Computed values

Mn$_{2}$MgSrGe$_{2}$ in P4/nmm was studied in DFT (r2SCAN), where its density ρ equals 4.84 g cm⁻³, its energy relative to the most stable decomposition products equals 45 meV per atom, its cohesive energy equals 3.36 eV atom⁻¹ and its density of states at the Fermi level equals 0.21 per eV per atom.
CrTaSi in Pnma was studied in DFT (r2SCAN), where its magnetization M equals 0.00 Bohr magnetons per atom.
AcAlF6 in R-3 was studied in r²SCAN+rVV10, where its atomic volume equals 11.9 Å3/atom.
ScBS$_{3}$ in P2$_{1}$ was studied in r²SCANh, where its calculated band gap E$_{g}$ equals 2.70 eV.
antimony pentachloride (SbCl$_{5}$) in P6$_{3}$/mmc was studied in r²SCAN+D4, where its atomic volume equals 31.4 Å3/atom. As measured, it has a volume of 32.43 Å³/atom (diffraction).
AgCoF5 in C2/c was studied in r²SCAN+U, where its maximum local magnetic moment equals 3.06 Bohr magnetons, its net magnetization equals 0.00 T and its energy of the lowest non-ferromagnetic order relative to the ferromagnetic state equals -26 meV per magnetic atom.
Hf$_{2}$HgSrO$_{6}$ in R32 was studied in G0W0 from r²SCAN (with r²SCAN's spin-orbit coupling added), where its calculated minimum direct band gap (G0W0+SOC) equals 3.41 eV and its smallest vertical gap minus band gap by single-shot GW including spin-orbit effects equals 0.00 eV.
TlLuC$_{2}$O$_{6}$ in C2/c was studied in PBE0, where its magnetization M equals 0.00 Bohr magnetons per atom.
Li$_{4}$NBr in R$\bar{3}$m was studied in r²SCAN+rVV10, where its magnetization M equals 0.00 Bohr magnetons per atom.
Within DFT-PBE, LiMgSbO4 in P2/c is found to have a magnetization M of 0.00 Bohr magnetons per atom.
Within r²SCAN+rVV10, Pb$_{2}$Na$_{2}$S$_{3}$ in R$\bar{3}$m is found to have a formation energy from the elements of -0.72 eV atom⁻¹.
Within DFT (r2SCAN), plumboselite (Pb$_{3}$O$_{5}$Se) is found to have a high-frequency dielectric constant ε$_{∞}$ (r2SCAN) of 5.04.